| Compound | Symmetry | Functional | Result | experiment |
|---|---|---|---|---|
| LiSrAlF6 | P-31c | MS2 | unit-cell parameter a 5.068 Å; lattice constant c 10.286 Å | a = 5.084, c = 10.21 Å (LiCaAlF6 type) |
| PtLa | #63 | LDA | unit-cell parameter a 3.914 Å; unit-cell parameter b 10.896 Å; lattice constant c 4.452 Å | a = 3.974, b = 11.037, c = 4.558 Å (on the paper's own axes) |